Formula; Space group; expt.; Method; Atomic volume [Å³/atom]
FeSbO3; Pcca; -; r²SCAN; 14
orthorhombic Li₅CuSbAs; Pmma; -; r2SCAN+rVV10; 17
TiTeI; P-3m1; -; rev-vdW-DF2; 29
orthorhombic CeTiB₄; Cmmm; -; r²SCAN; 11
MnFeSn4; P4/nbm; -; r²SCAN; 20
orthorhombic Tb₃TiBi₅; Imm2; -; r2SCAN+rVV10; 31
orthorhombic MgMn₃Te₄; Pmma; -; r2SCAN+rVV10; 25
NaCuFe2S4; Pc; -; r²SCAN; 20
L12 HfPt3; Pm-3m; HfPt3 (P63/mmc): volume 15.83 Å³/atom (diffraction); r²SCAN; 16
eta-carbide Mo₆Co₆C; -; -; r²SCAN; 12
triclinic CsAl₂NbO₆; P-1; -; r²SCAN; 14
KB3O5; C2/c; -; r2SCAN+rVV10; 11
cubic RbBaIrH₆; F-43m; -; r²SCAN; 15
hexagonal Ca₆Pt₃Ge; P6₃mc; -; GGA-PBE; 25
Y5Rh9Al2B2; R-3m; -; r²SCAN; 16
orthorhombic Ba₂La₂Co₄O₁₁; Cmmm; -; r2SCAN+U; 13
IrB; I41md; -; GGA-PBE; 11
tetragonal KNa₂Cu₃Te₃; P4/nmm; -; r2SCAN+rVV10; 24
monoclinic CaMnInO₄; P2₁; -; r2SCAN+U+rVV10; 12
PbCl2; Fm-3m; PbCl2 (Pnma): volume 25.91 Å³/atom (diffraction); HSE; 29
monoclinic P₂OSF₄; P2₁/m; -; r2SCAN+D4; 18
monoclinic Lu(OH)₂Cl; P2₁/m; volume 11.46 Å³/atom (140 K, diffraction); GGA-PBE; 12
Pt2CdBi; P-6m2; -; r²SCAN; 21
orthorhombic cesium tetrafluoroborate; Pnma; volume 18.14 Å³/atom (diffraction); GGA-PBEsol; 18